Simulation summary

Within DFT (PBEsol), CoPdNi (space group P3m1) is found to have a volume of 12.0 Å³/atom.
Within HSEsol, a freestanding sheet of SnSSe (bilayer, 180° twist, Se on top of S) is found to have a computed smallest direct gap of 1.739 eV.
Within SevenNet-l3i5 (machine-learned potential), Zr2SiGeO8 (space group I-4) is found to have a volume of 10.5 Å³/atom.
A sheet of VS2 (two layers, parallel, S over S) was studied in DFT (PBEsol), where its density of states within about 0.2 eV of the Fermi level equals 0.701 states/eV per atom, its spin polarisation near the Fermi level equals -14.05 % and its largest spin moment on one atom equals 0.490 μB.
Ga2AsP (space group P21/m) (superlattice period 2 + 2) was studied in PBE+D3, where its volume equals 22.4 Å³/atom.
Fe2PtB3 (space group Cmcm) was studied in DFT-LDA (remark: not the ground state; doubtful: the average over energy may be far from the value at the Fermi level itself, and can even change the other way), where its density of states within about 0.4 eV of the Fermi level equals 0.648 states/eV per atom and its spin polarisation near the Fermi level equals -31.33 %.
A freestanding sheet of BeSiCS (two monolayers stacked with a 180° twist, sulfur above sulfur) was studied in PBEsol+D3(BJ), where its density of states within about 0.2 eV of the Fermi level equals 0.081 states/eV per atom.
Within DFT-LDA, a freestanding sheet of InTe (parallel-stacked bilayer, Te on top of Te) is found to have an ionization potential of 5.37 eV.
Ru4Zn2SnGe (space group P4/mmm) (superlattice period 1 + 1) was studied in DFT (r2SCAN), where its density equals 10.61 g/cm³, its mean distance to the nearest neighbour equals 2.620 Å, its lattice constant a equals 3.063 Å, its lattice constant c equals 12.12 Å, its mean distance from Ge to its 8 nearest neighbours equals 2.579 Å and its mean distance from Sn to its 8 nearest neighbours equals 2.710 Å.
In3As2P (space group P3m1) was studied in DFT (PBEsol), where its formation energy equals -0.19 eV/atom.
Within DFT (r2SCAN), SnPbSeTe (space group P4/mmm) is found to have a computed band gap of 0.00 eV.
TaNbCN (space group Pmma) (superlattice period 1 + 1) was studied in WC, where its density of states within about 0.4 eV of the Fermi level equals 0.412 states/eV per atom.
MnFeCo (space group I4mm) was studied in rVV10 (remark: doubtful: the cells may be in different spin or electronic states, so their differences needn't come from the stated change), where its formation energy equals 0.05 eV/atom.
In2IBr (space group Amm2) (superlattice period 1 + 1) was studied in DFT (PBE), where its electron effective mass equals 0.23 m_e.
TaWMo4 (space group Cmmm) (superlattice period 1 + 1) was studied in DFT (PBEsol), where its density of states within about 0.4 eV of the Fermi level equals 0.528 states/eV per atom.
Within rev-vdW-DF2, a freestanding sheet of TiSSe is found to have a formation energy of -1.26 eV/atom.
Within DFT-LDA, a sheet of Pt3Se4Te2 (two layers, turned 180°, Se over Te) (remark: doubtful) is found to have a density of states within about 0.2 eV of the Fermi level of 0.274 states/eV per atom.
CoPtNi2Cu2 (space group P3m1) (1 + 1 superlattice) was studied in EAM (force field), where its volume equals 11.8 Å³/atom.
A freestanding sheet of InS (two monolayers stacked with a 180° twist, sulfur above sulfur) was studied in PBE+D3(BJ), where its ionization potential equals 6.18 eV.
Within PET-MAD-S 1.6+D3(BJ) (machine-learned potential), a freestanding sheet of Zn2PI (two monolayers stacked with a 180° twist, iodine above iodine) is found to have a binding energy of the two layers of 0.310 J/m².
YCu2SiGe (space group I4mm) was studied in DFT (PBE), where its density equals 6.390 g/cm³, its mean distance to the nearest neighbour equals 2.524 Å, its lattice constant a equals 4.022 Å, its lattice constant c equals 10.18 Å and its mean distance from Y to its 16 nearest neighbours equals 3.166 Å.
Within DFT-LDA, NbMoSSeTe2 (space group P3m1) (superlattice period 2 + 2) (remark: doubtful: it includes the strain energy of another functional's geometry) is found to have a formation energy of -0.64 eV/atom.
In the lab, SrTiO3 (Pm-3m) shows a density of 5.123 g/cm³ (298 K) and a = 3.905 Å. Within DFT (PBE), cubic SrTiO3 (space group Pm-3m) is found to have a density of 4.988 g/cm³, a mean distance to the nearest neighbour of 2.132 Å, a lattice constant a of 3.938 Å and a mean distance from Sr to its 12 nearest neighbours of 2.785 Å.
Zr6AlSn (space group Pm-3) was studied in DFT (r2SCAN), where its density of states within about 0.4 eV of the Fermi level equals 1.162 states/eV per atom.
Experimentally, GdN (Fm-3m) has a band gap of 0.95 eV (film, 95 nm, optical absorption). rock-salt GdN was studied in hybrid DFT (HSE06), where its computed band gap equals 0.00 eV.
Within r2SCAN+rVV10, a freestanding sheet of Hf2N2IBr (two monolayers in the same orientation, iodine above bromine) (remark: doubtful) is found to have an ionization potential of 5.61 eV.
MnFeCoNi2 (space group Pc) (superlattice period 2 + 2) was studied in DFT (PBE), where its magnetic moment equals 1.73 μB/atom.
Within PW91, Ta2MoWN4 (space group P-6m2) (superlattice period 1 + 1) is found to have a density of states within about 0.4 eV of the Fermi level of 0.422 states/eV per atom.
Within MACE-MPA-0 (machine-learned potential), Ba2TaSnO6 (space group Fm-3m) (1 + 1 superlattice) is found to have a formation energy of -2.69 eV/atom.
Within PBE+D3(BJ), MoWSe2Te2 (space group P-6m2) (superlattice period 1 + 1) is found to have a bulk modulus of 54 GPa.
Within PBE+D3(BJ), a freestanding sheet of PtSSe (two monolayers stacked with a 180° twist, selenium above selenium) (remark: doubtful) is found to have an ionization potential of 5.87 eV.
Within DFT (r2SCAN), MoWN2 (space group P3m1) (4 + 4 superlattice) is found to have a density of states within about 0.4 eV of the Fermi level of 0.345 states/eV per atom.